Formula & Space group & System & lab value & Functional & Result \\
\hline
In2GaAlP4 & Cm & -3.6% biaxial strain in the (100) plane, other dimensions held & - & GGA-PBEsol & min. optical phonon freq. at Γ (imag. as negative) 48.09 cm-1 \\
Cu$_{2}$V & P6/mmm, No. 191 & - & - & v2-sregTM & near-Fermi-level density of states (DOS, window half-width ≈ 0.2 eV) 0.390 states/eV per atom; mean Fermi speed 3.714 10⁵ m/s \\
boron nitride & P$\bar{6}$m2, No. 187 & - & BN (F-43m): volume 5.91 Å³/atom (diffraction) & r²SCAN+rVV10 & mean atomic volume 9 Å³ per atom \\
CdZnSeTe & P3m1 & - & - & r²SCAN & unit-cell edge length a 4.312 angstrom; unit-cell edge length c 14.27 angstrom; ρ 5.557 g/cm^3; average nearest-neighbor distance ⟨d$_{NN}$⟩ 2.583 angstrom \\